BaAg (Pnma)
functional: r2SCAN
atomic volume: 36.1 A^3/atom
measured: volume 35.86 Å³/atom (diffraction)

BiCLu2 (P6_3/mmc)
functional: r2SCAN
theoretical density: 11.34 g/cm3
E_compound − E_competing phases: -34 meV/atom
E_coh: 5.39 eV per atom
total density of states (TDOS) at EF: 0.23 per eV per atom

N18W (P-3)
functional: r2SCAN+rVV10
heat of formation: 0.55 eV per atom

LiNb18Ga11 (C2)
functional: r2SCAN
theoretical density: 8.12 g/cm3
E_compound − E_competing phases: 47 meV/atom
E_coh: 5.32 eV per atom
total density of states (TDOS) at EF: 0.41 per eV per atom